Simulation summary

At the r2SCAN+rVV10 level, Mn₂CrSbS₆ (space group C2/c) shows an E_form of -0.78 eV/atom.
Measurements on FeF3 (R-3c) find a bulk modulus of 12 GPa (powder, high-pressure energy-dispersive X-ray diffraction). At the r2SCAN+U level, FeF₃ (space group I4₁/amd) shows a bulk modulus of 116 GPa.